Computed values

Crystal  Symmetry  System  Theory  Remark  Result  lab value
monoclinic ZrTiSe2Te2  Pm, no. 6  -  DFT (LDA)  doubtful: it includes the strain energy of another functional's geometry  E_f -1.05 eV per atom  -
C  -  Li(C) in a sheet, x_Li = 2.08%  DFT (r2SCAN)  doubtful  electron work function 4.43 eV  -
tetragonal NbCoSn  I-4m2, no. 119  Fe(Co), -1.5% biaxial strain in the (001) plane, 1/8 doping  DFT-PBEsol  -  lattice parameter along the a axis 4.103 Å; c lattice constant 5.964 Å; avg. dopant–NN distance (8 neighbors) 2.530 Å; relative change in mean atomic volume 0.242 %  -
(11-20)-oriented trigonal Cd2AsCl surface  P3m1, no. 156  film thickness 9.0 Å  PBE+D3(BJ)  -  calculated band gap 0.79 eV  -
rhombohedral TiMoC2  R-3m, no. 166  Cl(C), 1 of 14 replaced  DFT-PBEsol  -  electronic DOS in a window of about ±0.4 eV centered on the Fermi energy 0.400 states/eV per atom  -
(001)-oriented B20-type RhGe surface  -  film thickness 9.7 Å  PET-OMat-S (machine-learned potential)  -  surface energy σ 1.11 J/m²  -
rhombohedral GeBi2Te4  R3m, no. 160  atomically thin sheet, 1L nanosheet  RPBE  doubtful  electron affinity (EA) 4.07 eV  -
orthorhombic W2MoSi6  C222, no. 21  Ta(W), 1 of 8 replaced  DFT-PBEsol  -  lattice parameter along the a axis 4.599 Å; b-axis lattice constant 7.983 Å; c lattice constant 6.572 Å; avg. dopant–NN distance (10 neighbors) 2.632 Å; relative change in mean atomic volume 0.559 %  -
(001)-oriented tetragonal Ru2Al3 surface  I4/mmm, no. 139  film thickness 14.3 Å  DFT-PBEsol  -  ⟨d_NN⟩ 2.518 Å; geometric slab thickness excluding atomic radii 12.49 Å; minimum distance between any two atoms 2.467 Å  -
(001)-oriented MnP-type CrP surface  -  film thickness 11.8 Å  DFT (r2SCAN)  doubtful: it includes the strain energy of another functional's geometry  surface energy σ 2.44 J/m²  -
Bi4Sb2Te2S7  -  atomically thin sheet  DFT-PBEsol  -  valence band maximum below the vacuum level 5.99 eV  -
1T-TaSe2  P-3m1, no. 164  atomically thin sheet, 1L nanosheet  DFT (r2SCAN)  doubtful: it includes the strain energy of another functional's geometry  E_f -0.87 eV per atom  -
alpha-SnS  Pnma  (010) surface, 6.0 Å film  DFT (LDA)  doubtful  surface energy σ 0.60 J/m²  -
Hf2SnS6  P-3m1  neutral S vacancy (site 1 of 3), 36-atom cell, from the pure elements  PBE+D3(BJ)  -  E_f 4.30 eV  -
orthorhombic TiTaO4  Cmmm, no. 65  -  DFT-PBEsol  -  highest spin magnetic moment among all atomic sites 0.379 μB  -
tetragonal Be12Pt  I4/mmm, no. 139  V(Be)^0 (site 1 of 3), periodic cell with 52 atoms  PW91  -  electronic DOS in a window of about ±0.4 eV centered on the Fermi energy 0.147 states/eV per atom  -
monoclinic CsRbH4P2O8  Pm, no. 6  -  MACE-MPA-0 (machine-learned potential)  -  highest Γ-point phonon frequency of the simulation cell 2752 cm-1  -
tetragonal La4BiSb  I4mm, no. 107  -  DFT-PBE  -  frequency of the lowest Γ-point optical mode (negative values denote imaginary frequencies) 50.69 cm-1  -
In6TeS2Se3  -  atomically thin sheet  PET-OMAD-S (machine-learned potential)  doubtful: the cell and its end members may not have kept one structure  mixing enthalpy ΔH_mix with respect to In2TeSe and In2SSe in the same 2D structure -7.435 meV atom⁻¹  -
(0001)-oriented rhombohedral Li3Ga2 surface  R-3m, no. 166  film thickness 13.8 Å  DFT-PBEsol  -  electron work function 4.38 eV  -
SnGeO4  P2/c  -  PBE+D3(BJ)  doubtful: it includes the strain energy of another functional's geometry  E_f -1.71 eV per atom  -
trigonal ordered MoSe1.5Te0.5  P3m1, no. 156  V(Te)^0, periodic cell with 24 atoms  PBE+D3(BJ)  -  calculated E_gap (HOMO-LUMO) 0.188 eV  -
tetragonal PbTiO3  P4mm, no. 99  V(Pb)^0, 30-atom simulation cell, with respect to the elemental phases  DFT-PBE  doubtful: it includes the strain energy of another functional's geometry  E_f 3.59 eV  -
rhombohedral LuScPt2Bi2  R3m, no. 160  -  DFT-PBE  -  compression modulus 95 GPa  -
CaCu5-type LaCo5  -  -  MACE-MPA-0 (machine-learned potential)  -  volume per atom 14.6 Å3/atom  volume 14.96 Å³/atom (diffraction)
InGaAs2  Cm  (010) surface, 10.4 Å film  r2SCAN+D3(BJ)  -  calculated minimum vertical band gap 1.179 eV  bulk Ga0.5In0.5As (alloy, F-43m): band gap 0.75 eV
hexagonal ZrOs2  P63/mmc, no. 194  V(Zr)^0, 36-atom supercell, Os-rich conditions  DFT-PBE  -  E_f 2.80 eV  -
stishovite (SiO2)  P42/mnm  (001) surface, 6.7 Å film  PBE+D3(BJ)  -  electron affinity (EA) 4.45 eV  SiO2 (amorphous): electron affinity 0.9 eV (298 K)
tetragonal ordered Mg0.5Cd0.5Se  I-42d, no. 122  -  DFT-PBEsol  -  lattice parameter along the a axis 6.001 Å; c lattice constant 12.06 Å  -
(010)-oriented orthorhombic TaMo surface  Cmmm, no. 65  film thickness 14.0 Å  DFT-PBEsol  -  electronic DOS in a window of about ±0.2 eV centered on the Fermi energy 0.790 states/eV per atom  -
(11-20)-oriented trigonal ordered Hg0.5Zn0.5S surface  P3m1, no. 156  film thickness 5.9 Å  DFT-PBEsol  -  surface energy σ 0.30 J/m²  -
Ge2Sb4SeTe7  Cm  sheet, 2 layers  r2SCAN+rVV10  -  cleaving energy 0.34 J/m²  -